ZrSeH₂ in No. 160 / MACE-MPA-0 (machine-learned potential) / volume 12.4 Å³/atom
K4Au4Se3S in Pm / PET-MAD-S 1.6 (machine-learned potential) / volume 32.7 Å³/atom
AuS in C2/m / LDA (remark: doubtful: it relaxed to a cell whose proportions differ from the given one's by over 8%) / volume 19.0 Å³/atom
NiRh₄ in No. 12 / r²SCAN (remark: doubtful) / volume 13.2 Å³/atom
ScGe₂SbSe₅ in No. 8 / PET-OMat-S (machine-learned potential) / volume 25.8 Å³/atom
Sn₆S₅Se in No. 164 / GGA-PBEsol / volume 24.0 Å³/atom
Cu2SnS3 in Cc, at 9 GPa / PET-MAD-S 1.6 (machine-learned potential) / volume 18.1 Å³/atom; vs measured: Cu2SnS3 (Cc) at ambient pressure: volume = 20.11 Å³/atom (diffraction)
AgLuSSe in No. 166 / GGA-PBEsol / volume 21.6 Å³/atom